Calculated properties

Formula; Symmetry; observed; Theory; Volume [Å³/atom]
Tl2AgVSe4; Fddd; -; r2SCAN+rVV10; 27.5
TlLaSe2; R-3m; -; r2SCAN+rVV10; 31.7
CsPdF6; R-3; -; r2SCAN; 17.0
Cs3TaTe4; I-43m; -; PBE; 50.7
K2MoBr6; P4/mnc; -; r2SCAN+rVV10; 30.2
Ba2CaAl3Si3; P-62m; -; r2SCAN; 26.3
La4Ga9Ge; Amm2; -; r2SCAN; 22.6
Cs6Cu3Cl10; C2; -; r2SCAN+rVV10; 28.9
Eu4Bi3; I-43d; -; r2SCAN+rVV10; 33.7
(S4)(PF6)2; P-1; -; r2SCAN+D4; 14.0
Mn2Se2S; P-1; -; r2SCAN; 20.4
SrGa2Se4; I-4; -; r2SCAN+D3; 27.2
LiBePO4; I2_12_12_1; -; r2SCAN; 8.8
KMnFeTe3; Cmcm; -; r2SCAN; 30.2
CrTe3; R-3; -; r2SCAN+rVV10; 27.1
B3O4F; Fdd2; -; r2SCAN; 13.7
LiVTe2; P-3m1; -; r2SCAN; 23.4
SmMnO3; R-3; SmMnO3 (Pnma): volume = 11.73 Å³/atom (diffraction); r2SCAN+U; 11.6
RbSrBi; P4/nmm; -; PBE; 48.9
LuAsO3; R-3; -; r2SCAN+rVV10; 15.4
Li4CuAlSe4; I-42m; -; r2SCANh; 19.2
GdGaCl; P-3m1; -; r2SCAN+rVV10; 24.4
MgTi2O2(AsO4)2; P2_1/c; -; r2SCAN; 12.5
LiNiFeO3; C2/m; -; r2SCAN+U; 8.9
CsNiO; Cmcm; -; r2SCAN; 25.1
Na6Ru3O10; C2; -; r2SCAN; 12.1
Li5Sn; Cmcm; -; r2SCAN; 17.7
Cs2AgAu; Cmcm; -; r2SCAN; 37.1
RbMnCrF6; Imma; -; PBE; 16.4
LaRhSi; P4/nmm; -; PBE; 21.4
Ba2MnO3(OH); P2_1; -; r2SCAN+rVV10; 13.9
Mg2Rh10H3; P-3m1; -; r2SCAN; 11.7